First-principles data

Formula  Space group  System  Method  Calculated bandgap energy [eV]  expt.
VTaSi2  R-3m  -  optB88-vdW  0.00  -
AlB3N2Sb2  P3m1  -  PBE  0.00  -
InGaO3  R3c  -  PBEsol  1.67  InGaO3 (β-Ga2O3 type, C2/m): band gap = 3.3 eV (approximate)
YSc2N3  P-3m1  uniaxially strained by +1.6% along [1-100]  r²SCAN  0.35  -
Mg2OsH6  Fm-3m  +1.5% isotropic strain within the (111) plane  GW (G0W0@PBE)  4.61  -
GaAlBN3  C2221  -  HSE06@PBE  4.24  -
hcp Au  P63/mmc  -  rSCAN  0.00  Au (Fm-3m): band gap = 0 eV (a metal, no gap)
Re4S2Se3Te3  P3m1  -  HSEsol  0.00  -
rock-salt AgBr  Fm-3m  -1% biaxial strain in the (111) plane  GW (G0W0@LDA)  1.84  unstrained AgBr (Fm-3m): band gap = 2.5 eV (powder, UV-vis diffuse reflectance)
RhIrAl2  P4/mmm  -  WC  0.00  -
pyrochlore Lu2Zr2O7  Fd-3m  -  PBEsol  2.20  -
Sc4InN5  Immm  +3% biaxial strain in the (001) plane  PBEsol  0.47  -
HfSiO4  R-3m  +0.75% biaxial strain in the (0001) plane  HSE06@PBE  6.34  unstrained HfSiO4 (amorphous): band gap = 6.0 eV
InGaS2  P-6m2  on the lattice of InGaSe2  GW (G0W0@PBE)  1.34  -
CrMoN2  P-3m1  +1% isotropic strain within the (0001) plane  PBEsol  0.00  -
HfO2  P42/nmc  -3% (001) biaxial strain, out-of-plane dimension fixed  GW (G0W0@PBE)  6.23  unstrained HfO2 (phase not stated): band gap = 5.6 eV
LuCo2GeSi  I4mm  -  PBE  0.00  -
Sr2SbNbO6  Pmm2  -  HSE06@PBE  1.94  -
Ga3B3N5P  P3m1  -  rev-vdW-DF2  0.00  -
MoSSe  P3m1  -  PBE  0.58  MoSSe (P3m1): optical gap = 1.68 eV (film, 1 layer, photoluminescence)
SrAl2PbO6  P4/mmm  at 3 GPa  r²SCAN  0.00  -
LaAlO3  Imma  -  GW (G0W0@PBEsol)  5.23  LaAlO3 (rhombohedral perovskite, R-3c): band gap = 5.5 eV (single crystal, 300 K, VUV optical absorption)
GaAl2N3  P3m1  -  r2SCAN+D3(BJ)  3.68  GaAl2N3 (alloy, P63mc): band gap = 4.87 eV (film, optical transmittance and reflectance)
Ag2FBr  Amm2  -  AM05  0.00  -